| crystal | space group | system | experimental value | functional | mean atomic volume [Å3/atom] |
|---|---|---|---|---|---|
| MgH2MoO5 | P-1 | -1% uniaxial strain parallel to [001] | unstrained MgH2MoO5 (P-1): volume = 11.79 Å³/atom (diffraction) | MACE-MPA-0+D3(BJ) (machine-learned potential) | 12.1 |
| In2GaAs3 | Cc | - | - | PBEsol+D3(BJ) | 25.8 |